Calculated properties

Formula; Space group; System; Theory; Remark; Result; experiment
MnFe2Ni3; P2/m; -; MEAM (force field); -; atomic volume 11.6 Å³ per atom; -
Ag1 As1 O4 Sr1; Cmcm, #63; -; r²SCAN+D4; -; theoretical electronic band gap 1.93 eV; -
Mg6 O3 S1 Se2; P1, #1; -; DFT (r2SCAN); -; "wavenumber of the lowest-lying optical phonon at the Brillouin zone centre (negative if imaginary) 73.35 cm⁻¹; direction-averaged optical dielectric constant 3.966; orientationally averaged refractive index in the long-wavelength limit 1.992"; -
InZn2; C2/m; -; DFT (LDA); -; density of states within about 0.2 eV of the Fermi energy 0.277 states/eV per atom; -
Al1 Ca3 Ga2 Nb1 O14 Si2; C2, #5; +1% uniaxial strain along [100], other dimensions held; DFT (PBEsol); -; ε_s 26.9; -
Ag1 Cl1 Se1 Sr1; P4/nmm, #129; -; DFT (PBEsol); -; effective mass of electrons 0.22 mₑ; -
B3 Nb2; Imm2, #44; on the lattice of W2B3; hybrid DFT (HSE06); -; theoretical electronic band gap 0.00 eV; -
Hg1 Mg2 Se5 Zn2; I-4m2, #119; -; DFT (r2SCAN); -; theoretical minimum direct band gap 1.405 eV; -
Au2 Ni1 Sc3; P4/mmm, #123; on the lattice of Sc3NiZn2; DFT (PBEsol); -; theoretical electronic band gap 0.00 eV; -
Al3 As2 Sb1; I-4m2, #119; -4.5% biaxial strain in the (001) plane; TASK; -; theoretical electronic band gap 1.55 eV; -
As1 Bi2 Sb1 Tl4; I-4, #82; -; DFT (LDA); doubtful: it includes the strain energy of another functional's geometry; formation energy 0.20 eV per atom; -
zinc-blende beryllium sulphide; -; -; vdW-DF3-opt2; -; atomic volume 14.3 Å³ per atom; -
Cu1 Mg2 Sc1; F-43m, #216; -; hybrid DFT (HSE06); -; wavenumber of the lowest-lying optical phonon at the Brillouin zone centre (negative if imaginary) 114.3 cm⁻¹; -
Li2BaZrO4; I-42m; -; DFT (PBEsol); -; theoretical minimum direct band gap 4.269 eV; -
Mg5 O6 Zn1; P-6m2, #187; -; PBEsol+D3(BJ); -; theoretical electronic band gap 2.64 eV; -
Al1 C2 Ti5; P-6m2, #187; on the lattice of Zr5AlC2; OFR2; -; density of states within about 0.2 eV of the Fermi energy 0.850 states/eV per atom; -
Al3 Ru1 Sn2 Y3; P-62m, #189; on the lattice of Sc3RuAl3Sn2; HISS; -; density of states within about 0.2 eV of the Fermi energy 0.198 states/eV per atom; -
Cs3TlF4; R3m; +2% biaxial strain in the (0001) plane; RS-DDH; -; theoretical minimum direct band gap 7.569 eV; -
magnesium metasilicate (MgSiO3); Ibam, #72; +2.25% shear strain between [001] and [010]; DFT (PBEsol); -; wavenumber of the lowest-lying optical phonon at the Brillouin zone centre (negative if imaginary) 15.44 cm⁻¹; -
ordered Ta0.5Nb0.5Co3; Fm-3m, #225; -; hybrid DFT (HSE06); -; "Poisson's ratio (Voigt–Reuss–Hill average) 0.247; longitudinal wave velocity of the polycrystalline aggregate 6.630 km s⁻¹; speed of sound (shear waves, polycrystal) 3.840 km s⁻¹; θ_D from elastic constants 562.1 K"; -
Cu2ZnHfS2Te2; Fmm2; at 4 GPa; PET-OMat-S (machine-learned potential); -; atomic volume 22.7 Å³ per atom; -
D022 TaAl3; I4/mmm; -1.5% biaxial strain in the (100) plane; vdW-DF3-opt2; -; atomic volume 15.6 Å³ per atom; unstrained TaAl3 (I4/mmm): volume = 15.75 Å³/atom (293 K, diffraction)
ordered Sn0.25Si0.75; Cmcm, #63; -; DFT (PBEsol); -; atomic volume 23.2 Å³ per atom; -
Mg2SCl2; P-3m1; -; HSE06+D3(BJ); without LO-TO splitting; highest phonon wavenumber at q = 0 (without LO–TO splitting) 401 cm⁻¹; -
Co1 Fe4 Zr1; R3m, #160; -; DFT (PBEsol); -; "mixing enthalpy with respect to F-43m ZrCo5 and F-43m ZrFe5 -5.207 meV/atom; Poisson's ratio (Voigt–Reuss–Hill average) 0.305; longitudinal wave velocity of the polycrystalline aggregate 5.857 km s⁻¹; speed of sound (shear waves, polycrystal) 3.105 km s⁻¹; θ_D from elastic constants 443.9 K"; -
ZrNi2In; P63/mmc; -; MACE-MPA-0 (machine-learned potential); -; "second-order elastic constant C44 53.38 GPa; Poisson's ratio (Voigt–Reuss–Hill average) 0.311; longitudinal wave velocity of the polycrystalline aggregate 5.093 km s⁻¹; speed of sound (shear waves, polycrystal) 2.665 km s⁻¹; θ_D from elastic constants 350.1 K"; -
Ti7Mo; P4/mmm; -; hybrid DFT (HSE06); -; formation energy 0.12 eV per atom; -
Au1 Cs1 Mg1 Te2; Cmme, #67; -; DFT (r2SCAN); without LO-TO splitting; highest phonon wavenumber at q = 0 (without LO–TO splitting) 285 cm⁻¹; -
Bi3 Pt4 Sb1 Sc4; P-43m, #215; -; PET-OMAD-S (machine-learned potential); -; bulk modulus K 107 GPa; -
NiAs-type BaO; P63/mmc; -1% biaxial strain in the (10-10) plane; AM05; -; wavenumber of the lowest-lying optical phonon at the Brillouin zone centre (negative if imaginary) 85.28 cm⁻¹; -
SeOF2; Pca21; at 4 GPa; GW (G₀W₀@r²SCAN); -; theoretical electronic band gap 6.11 eV; -
Al1 Hf1 Ta1; Ima2, #46; -; MACE-MPA-0 (machine-learned potential); doubtful: it relaxed to a cell whose proportions differ from the given one's by over 8%; wavenumber of the lowest-lying optical phonon at the Brillouin zone centre (negative if imaginary) 63.20 cm⁻¹; -